HSE06 run on GeSb4Te6S [P-3m1] finished: computed band gap = 0.5 eV
HSE06 run on silver iridium bromide (AgIrBr4) [No. 12] finished: computed band gap = 1.9 eV
HSE06 run on Li2CeTeO6 [No. 148] finished: computed band gap = 3.6 eV
HSE06 run on Ba2YBiO6 [R-3] finished: computed band gap = 3.8 eV
r²SCAN+rVV10 run on C4H10N4O2 [No. 14] finished: computed band gap = 4.7 eV
r2SCAN run on Pd5Ag2Bi intermetallic [No. 139] finished: computed band gap = 0.0 eV
HSE06 run on Na2SeO4 [Fddd] finished: computed band gap = 5.7 eV
GW (G0W0 from r²SCAN) run on SrBAsO5 [P3121] finished: computed band gap = 7.0 eV
HSE06 run on Na6HF5 [No. 12] finished: computed band gap = 6.8 eV
r2SCAN run on VCo2Ni intermetallic [No. 123] finished: computed band gap = 0.0 eV
HSE06 run on KCo4(PO4)3 [Pnnm] finished: computed band gap = 4.3 eV
HSE06 run on potassium iron neptunium oxide (K2FeNp3O12) [No. 12] finished: computed band gap = 2.7 eV
r²SCAN+rVV10 run on sodium strontium iodide (Na6SrI8) [No. 225] finished: computed band gap = 4.5 eV
HSE06 run on Ta4MoSe9S [No. 160] finished: computed band gap = 0.0 eV
r2SCAN run on Zr7Sn intermetallic [No. 225] finished: computed band gap = 0.0 eV
HSE06 run on RbLa(CO3)2 [No. 15] finished: computed band gap = 6.1 eV
HSE06 run on C28H28P6 [P-1] finished: computed band gap = 3.9 eV
r2SCAN run on Ba3Ag4Al4 intermetallic [No. 63] finished: computed band gap = 0.0 eV
HSE06 run on MnSb2O6 [No. 12] finished: computed band gap = 0.1 eV [experiment: MnSb2O6 (P321): band gap = 1.78 eV (nanostructure, photoacoustic spectroscopy)]
HSE06 run on calcium titanium oxide (CaTi2O5) [No. 63] finished: computed band gap = 4.4 eV
HSE06 run on calcium palladium germanide (CaPd3Ge2) [No. 191] finished: computed band gap = 0.0 eV
HSE06 run on CaCo(AsO4)(OH) [No. 19] finished: computed band gap = 4.0 eV
r2SCAN run on Sr3Rh7P2 [R-3m] finished: computed band gap = 0.0 eV
HSE06 run on C9H5ClN2O2 [P-1] finished: computed band gap = 3.4 eV
HSE06 run on Y6GeSe5 [No. 12] finished: computed band gap = 0.0 eV
r²SCAN+rVV10 run on strontium calcium uranium arsenide (Sr2CaUAs4) [No. 10] finished: computed band gap = 0.0 eV
HSE06 run on Li2VBr4 [Cmmm] finished: computed band gap = 4.2 eV
HSE06 run on strontium lanthanum manganese oxide (SrLa2Mn2O7) [No. 107] finished: computed band gap = 0.0 eV
HSE06 run on Ra2SbCl [No. 166] finished: computed band gap = 1.6 eV
HSE06 run on AgMnP2S6 [No. 5] finished: computed band gap = 0.5 eV
HSE06 run on lead neptunium chloride (Pb2NpCl8) [No. 12] finished: computed band gap = 3.1 eV
r²SCAN+U run on barium manganese tantalum oxide (Ba2MnTaO6) [No. 62] finished: computed band gap = 1.3 eV